Within HSE06 hybrid DFT, Zr2CdN [No. 166] (constrained to the MgZr2N lattice) is found to have a theoretical band gap of 0.00 eV.

Sr3AsP [No. 59] was studied in TPSS, where its theoretical band gap equals 0.93 eV.

MgLiN [No. 216] was studied in PBE0@PBE, where its theoretical band gap equals 4.20 eV. Experiment gives MgLiN (alloy, Fm-3m) a band gap of 3.2 eV (photoacoustic spectroscopy).

Within r2SCAN+SOC, NbHf2Zr3N6 [No. 156] is found to have a theoretical band gap of 0.00 eV.

PbCaF6 [No. 148] was studied in vdW-DF-cx, where its theoretical band gap equals 3.90 eV.

HgSiAsH [P3m1] (on the lattice of HgSiPH) was studied in HSE06 hybrid DFT, where its theoretical band gap equals 1.33 eV.

Within HISS+SOC, InHg2CuTeS3 [No. 1] is found to have a theoretical band gap of 1.05 eV.

Mo4W3Nb2 [No. 164] was studied in DFT-LDA, where its theoretical band gap equals 0.00 eV.

Within WC, BSb [No. 136] is found to have a theoretical band gap of 0.59 eV.

Within DFT (PBEsol), BaHBrCl [No. 6] (at a pressure of 4 GPa) is found to have a theoretical band gap of 5.06 eV.

Within HSE06 hybrid DFT, NiPtCuW [No. 119] is found to have a theoretical band gap of 0.00 eV.

Within r2SCAN meta-GGA, ordered In0.4Al0.6As [No. 119] (at a pressure of 1 GPa) is found to have a theoretical band gap of 1.50 eV.